First-principles data

With LDA, we obtain for half-Heusler titanium cobalt antimonide [F-43m] (+2.4% uniaxial strain along [110], other dimensions held) a theoretical minimum vertical band gap of 1.754 eV.
Calculations on GaAl2Sb3 (gallium aluminum antimonide) [P3m1] with GW (G0W0 from PBE) yield a theoretical band gap of 1.01 eV.
With GFN1-xTB (tight binding), we obtain for Ga5AlP2As4 [R3] (at 4 GPa) an average volume per atom of 21.8 Å³ per atom.
With PET-MAD-S 1.6+D3(BJ) (machine-learned potential), we obtain for RuAsP [Pmn21] (-0.75% uniaxial strain along [001]) (remark: without LO-TO splitting) a highest optical phonon frequency at Γ of 443 cm⁻¹.
With GGA-PBE, we obtain for Fe4NiBi2 intermetallic [I4/mcm] a largest on-site spin moment of 2.650 μ_B.
With LDA, we obtain for ordered CrP0.5As0.5 [Pmn21] a DOS near E_F (about ±0.2 eV) of 1.027 states/eV per atom, a spin polarization around the Fermi energy of 31.44 % and a largest on-site spin moment of 0.826 μ_B.
Calculations on MnS [Cmc21] (-1% uniaxial strain along [001]) with GGA-PBEsol yield an average volume per atom of 19.3 Å³ per atom. Experiment gives unstrained MnS (F-43m) a volume of 21.95 Å³/atom (diffraction).
With RPBE, we obtain for BaPbTi2O6 (barium lead titanium oxide) [P4/mmm] an average volume per atom of 13.1 Å³ per atom.
With GGA-PBEsol, we obtain for InGaO3 (indium gallium oxide) [Cm] (-2.4% biaxial strain in the (010) plane, other dimensions held) a ΔE vs. the undeformed cell of 13.10 meV per atom and an average in-plane stress (σ_xx + σ_yy)/2 (tensile > 0) of -7.592 GPa.
With GGA-PBE, we obtain for Y9Co2As4 [P4/mbm] a ΔE_f of -0.85 eV atom⁻¹.
Calculations on a freestanding sheet of Cu2Sb2Se5 with GGA-PBE yield an electron work function of 4.98 eV.
With GW (G0W0 from PBE), we obtain for As2Sb2SeTe5 [Pm] (+1% biaxial strain in the (001) plane, other dimensions held) (remark: doubtful: the k-points may have missed a band edge, or a crossing of bands) a theoretical band gap of 0.29 eV.
With PBE+D3(BJ), we obtain for SnPtTe4 (tin platinum telluride) [P2/m] a unit-cell edge length a of 5.364 Å, a b of 4.133 Å, a cell length c of 7.249 Å, a volumetric mass density of 8.518 g/cm³, a mean nearest-neighbour distance of 2.769 Å and a cell angle beta (conventional cell) of 90.73 deg.
With SevenNet-0 (machine-learned potential), we obtain for Ni6GeSi2 [P-62m] a G_H of 42.95 GPa, a modulus of elasticity (Hill average) of 119.5 GPa, a C11 of 244.2 GPa, a C12 of 169.1 GPa, a C13 of 164.6 GPa and a C33 of 190.4 GPa.
Calculations on In2B3N5 [Fmm2] (at 0.5 GPa) with HSE06@PBE yield a theoretical minimum vertical band gap of 3.652 eV.
Calculations on cubic sodium metatantalate [Pm-3m] with GW (G0W0 from LDA) yield a theoretical minimum vertical band gap of 4.681 eV. Experimentally, NaTaO3 (perovskite, Pnma) has a band gap of 4.0 eV (approximate).
With MACE-MPA-0 (machine-learned potential), we obtain for MgZnO2 [P-4m2] (+2.4% biaxial strain in the (001) plane) a ΔE vs. the undeformed cell of 3.891 meV per atom and an average in-plane stress (σ_xx + σ_yy)/2 (tensile > 0) of 2.113 GPa.
With PW91, we obtain for Nb2SiS [Imm2] a Fermi velocity averaged over the Fermi surface of 3.175 10⁵ m/s.
With MEAM (force field), we obtain for Fe2Co7Ni [P3m1] (remark: without LO-TO splitting) a highest optical phonon frequency at Γ of 297 cm⁻¹.
With HSEsol, we obtain for Ge2Sb2S5 [P-3m1] a theoretical minimum vertical band gap of 0.647 eV.
Calculations on AuLi3Se2 [Cmme] with PET-OMat-S (machine-learned potential) yield a lowest optical-branch frequency at the BZ center (negative for an imaginary mode) of -125.3 cm⁻¹.
With PET-OMAD-S (machine-learned potential), we obtain for Sc2Pb2CP2 [P-6m2] a ΔE_f of -0.14 eV atom⁻¹.
With PBE+SOC, we obtain for AgAu3Se2 (silver gold selenide) [R-3m] a DOS near E_F (about ±0.2 eV) of 0.455 states/eV per atom.
With GGA-PBEsol, we obtain for ordered Al0.5Ga0.5As [Cm] (Cm order with 50% unlike pairs) an average volume per atom of 23.0 Å³ per atom.
With GGA-PBE, we obtain for Ni2H [R-3m] (spins alternating (11-20) planes) a magnetization M of 0.00 μ_B/atom.
Calculations on a freestanding sheet of NbMoS3Se (+1% biaxial strain in its plane) with GGA-PBEsol yield a DOS near E_F (about ±0.2 eV) of 0.542 states/eV per atom, a ΔE vs. the undeformed cell of 2.463 meV per atom and a mean normal membrane stress (tension positive) of 1.404 N/m.
With GGA-PBEsol, we obtain for a sheet of ZrTe2I2 a theoretical band gap of 0.99 eV.
With HSE06@PBE, we obtain for InGaAl6N8 [Pm] (-2.4% uniaxial strain along [010]) a theoretical minimum vertical band gap of 3.654 eV.
Calculations on Ge2N2O [Imm2] with GLLB-SC yield a reciprocal of the direction-averaged inverse hole effective mass of 1.725 m0.
Calculations on ordered Sn0.5Ge0.5 [I-4m2] with GGA-PBEsol yield an average volume per atom of 22.5 Å³ per atom.
With HSE, we obtain for a sheet of Mg2Cd2I5Cl3 (+2% biaxial strain in its plane) an electron affinity of 3.57 eV.
Calculations on TiNb3Co8 intermetallic [P-4m2] with PET-OMat-S (machine-learned potential) yield a ΔE_f of -0.20 eV atom⁻¹.